Formula & Space group & Case & Theory & Remark & Result & expt. \\
\hline
AgTlSe₂ & No. 122 & - & PBEsol & - & E_f -0.15 eV per atom & - \\
Ge2SiN4 & Cc & - & PBEsol & - & shortest Ge–neighbor distance in the first coordination shell 1.822 Å; first-shell Ge bond distance (max.) 1.875 Å & - \\
Cd₄HgSe₂Te₃ & No. 44 & -1% biaxial strain in the (100) plane & Stillinger-Weber (force field) & - & volume 30.9 Å^3/atom & - \\
CuBr₂ & No. 12 & -0.8% biaxial strain in the (001) plane & GFN1-xTB (tight binding) & doubtful: it relaxed to a cell whose proportions differ from the given one's by over 8% & volume 23.9 Å^3/atom & unstrained CuBr2 (C2/m): volume 25.58 Å³/atom (293 K, diffraction) \\
quartz (SiO₂) & No. 154 & - & vdW-DF-C09 & doubtful: it includes the strain energy of another functional's geometry & relative energy vs. the P21 polymorph -55.10 meV per atom & - \\
InGaPSb & No. 25 & - & rev-vdW-DF2 & without LO-TO splitting & ω_max(Γ) 296 1/cm & - \\
ZrSiO₄ & No. 216 & - & PBE+U & - & effective mass of electrons 0.67 mₑ & - \\
NaSr₂Ta₃O₁₀ & No. 123 & - & PBE & - & ρ 6.287 g/cm³; mean nearest-neighbour distance 2.092 Å; lattice parameter a 3.940 Å; c 15.33 Å; mean Sr-site bond distance (CN = 12) 2.815 Å & - \\
As₂SiO₅ & No. 36 & - & PBE & - & ρ 3.808 g/cm³; mean nearest-neighbour distance 1.739 Å; lattice parameter a 14.34 Å; b 5.400 Å; c 5.813 Å; mean As-site bond distance (CN = 6) 2.330 Å & - \\
GeSi₂N₄ & No. 6 & - & MS2 & - & calculated band gap 3.71 eV & - \\
ZrAsBr & - & two-dimensional (2D) nanosheet, -1.2% uniaxial strain in its plane, at right angles to a shortest lattice vector & PBE0@PBE & doubtful & ionization potential 5.67 eV & - \\
Mo2S3Te & P3m1 & -3% biaxial strain in the (0001) plane & PBE+D3(BJ) & - & volume 17.9 Å^3/atom & - \\
Ti₆CN₅ & No. 12 & +2% biaxial strain in the (100) plane & r2SCAN & - & calculated band gap 0.00 eV & - \\
ordered W₀.₅Mo₀.₅Te₂ & - & two-dimensional (2D) nanosheet & PBE & - & mean 2D Young's modulus 82.93 N/m & - \\
Co₂C & No. 58 & +3.6% biaxial strain in the (001) plane & PBE & - & first-shell C bond distance (max.) 1.954 Å; perpendicular strain ε_⊥ along the (001) normal -2.943 % & - \\
BaCaTi₂O₆ & No. 123 & at 8 GPa & r2SCAN & - & lattice parameter a 3.880 Å; c 7.742 Å; ρ 5.259 g/cm³; mean nearest-neighbour distance 2.080 Å; shortest Ca–neighbor distance in the first coordination shell 2.666 Å; first-shell Ca bond distance (max.) 2.743 Å & - \\
Ba₂YNbO₆ & No. 225 & +1.5% biaxial strain in the (001) plane, other dimensions held & PBE & doubtful & hole conductivity effective mass (directional harmonic mean) 1.444 mₑ & - \\
BiSbS₃ & No. 5 & +3.6% biaxial strain in the (100) plane & PBE & - & effective mass of electrons 0.42 mₑ & - \\
Ta2NiS5 & Cmcm & -0.5% biaxial strain in the (010) plane & LDA & - & strain energy 0.557 meV per atom; ⟨σ_∥⟩ (tension positive) -0.995 GPa & - \\
NbC & P-6m2 & - & MACE-MPA-0 (machine-learned potential) & - & elastic constant C44 48.64 GPa; Poisson's ratio from the Hill-averaged bulk and shear moduli 0.389; longitudinal sound speed in the polycrystalline material 7.771 km/s; transverse wave speed c_T in a polycrystalline solid 3.318 km/s; elastic Debye temperature θ_D 491.1 K & NbC (Fm-3m): Poisson's ratio 0.22 (experiment of Brown et al. 1966); NbC (NaCl type, Fm-3m): Debye temperature 740 K (from elastic constants) \\
WMo₂ & No. 164 & - & PBEsol & - & volume 15.5 Å^3/atom & - \\
LaYNb₂O₈ & No. 5 & - & SevenNet-l3i5 (machine-learned potential) & without LO-TO splitting & ω_max(Γ) 773 1/cm & - \\
ordered ReS₁.₅Se₀.₅ & No. 156 & - & rev-vdW-DF2 & - & D(E) averaged from about 0.2 eV below to about 0.2 eV above E_F 0.814 states/eV per atom; electron spin polarization in an energy window around E_F 9.15 %; highest spin magnetic moment among all atomic sites 0.190 μ_B & - \\
InGaAsSb & No. 25 & at 4.5 GPa & PBE & - & lattice parameter a 4.239 Å; b 4.277 Å; c 6.058 Å; ρ 5.764 g/cm³; mean nearest-neighbour distance 2.554 Å; shortest Ga–neighbor distance in the first coordination shell 2.498 Å & - \\
tetragonal Mo₂N & - & +1.2% biaxial strain in the (001) plane & PBEsol & - & volume 11.9 Å^3/atom & unstrained Mo2N (I41/amd): volume 11.76 Å³/atom (diffraction) \\
FeSi & No. 191 & - & PBE & - & D(E) averaged from about 0.2 eV below to about 0.2 eV above E_F 0.693 states/eV per atom; electron spin polarization in an energy window around E_F -60.69 %; highest spin magnetic moment among all atomic sites 1.243 μ_B; relative energy vs. the P213 polymorph 196.9 meV per atom & - \\
NbCrN₂ & No. 187 & - & WC & - & net magnetic moment μ 0.16 μB per atom & - \\
MnZnS2 & Cm & +0.75% biaxial strain in the (010) plane & PBEsol & - & net magnetic moment μ 0.00 μB per atom & - \\
MoZrTe₄ & No. 187 & - & optB88-vdW & - & E_f -0.52 eV per atom & - \\
Cr3Si-type Ta₃Si & - & - & PBE & - & volume 16.8 Å^3/atom & - \\
ScSbSe2Te & R3m & - & PBE+D3(BJ) & - & lattice parameter a 3.979 Å; c 28.59 Å; ρ 5.748 g/cm³; mean nearest-neighbour distance 2.790 Å & - \\
BiSbSe₃ & - & two-dimensional (2D) nanosheet & PBE & - & ionization potential 5.73 eV & - \\